Simulation summary

- AlWO5 (aluminum tungsten oxide) in P21/c: r²SCAN+rVV10 atomic volume 11.1 Å^3/atom
- Co2Zr2TaN5 in C2/m: r²SCAN atomic volume 11.2 Å^3/atom
- Mg2O in P21/m: r²SCAN atomic volume 13.6 Å^3/atom
- YZr3O3N3 in I213: r²SCAN atomic volume 13.5 Å^3/atom
- CrTiF8 (chromium titanium fluoride) in P-1: r²SCAN+U+rVV10 atomic volume 12.1 Å^3/atom
- CrGa4Ge in Cm: r²SCAN atomic volume 18.2 Å^3/atom
- CuCoSe2 (copper cobalt selenide) in I-42d: r²SCAN+rVV10 atomic volume 20.0 Å^3/atom
- Sc2GaO4 (scandium gallium oxide) in P21/c: r²SCAN atomic volume 12.2 Å^3/atom
- intermetallic MnPd2Au2 in C2/m: r²SCAN atomic volume 15.9 Å^3/atom
- SrIn2ZrN4 (strontium indium zirconium nitride) in R3m: r²SCAN atomic volume 15.1 Å^3/atom
- TmMnC in P42/mmc: r²SCAN atomic volume 15.7 Å^3/atom
- RuCd3Sn in R-3m: r²SCAN+rVV10 atomic volume 23.5 Å^3/atom
- CaMn2GeN4 in P1: r²SCAN atomic volume 11.3 Å^3/atom
- CoPd7Si4 (cobalt palladium silicide) in P-62m: r²SCAN atomic volume 13.9 Å^3/atom
- NiAl3Ge3 in R3m: r²SCAN atomic volume 18.7 Å^3/atom
- BaZnW2Te6 (barium zinc tungsten telluride) in Cmcm: r²SCAN atomic volume 32.7 Å^3/atom
- BeCN2 in Cmc21: r²SCAN atomic volume 6.7 Å^3/atom
- aluminum orthophosphate in Imm2: r²SCAN atomic volume 20.8 Å^3/atom [experiment: AlPO4 (P3121): volume 12.86 Å³/atom (diffraction)]
- V2Fe4BeSi in P4/mmm: GGA-PBEsol atomic volume 10.3 Å^3/atom
- lithium superoxide in Pbca: r²SCAN atomic volume 9.6 Å^3/atom [experiment: LiO2 (Fm-3m): volume 8.59 Å³/atom (diffraction)]
- NiGaO3 in Ibca: r²SCAN+U atomic volume 9.7 Å^3/atom
- K4Mo2O7(O2) in Cm: r²SCAN+rVV10 atomic volume 16.6 Å^3/atom
- ScFe in R-3m: r²SCAN atomic volume 17.0 Å^3/atom
- CuAuTa2Se5 (copper gold tantalum selenide) in P21/m: r²SCAN+rVV10 atomic volume 21.6 Å^3/atom